Computed values

LaSnPb2 in P4/mmm by PBE => cell volume per atom 29.9 Å³/atom
titania(B) in C2/m, (010)-plane biaxial strain: +1.2% by Buckingham (force field) => cell volume per atom 12.1 Å³/atom; vs measured: unstrained TiO2 (P42/mnm): volume = 10.39 Å³/atom (300 K, diffraction)
B4N3As in P-6m2 by GFN1-xTB (tight binding) (remark: doubtful: it relaxed to a cell whose proportions differ from the given one's by over 8%) => cell volume per atom 10.5 Å³/atom
Al3Cu3Ir2 in C2/m by vdW-DF-cx => cell volume per atom 13.1 Å³/atom